compound, space group, theory, volume per atom [Å3/atom], measured
BaCoO3, Cmcm, PET-OMat-S (machine-learned potential), 15.6, BaCoO3 (P-6m2): volume 13.11 Å³/atom (diffraction)
Sc2Pt2Se7, Fd-3m, PET-OMat-S (machine-learned potential), 22.7, -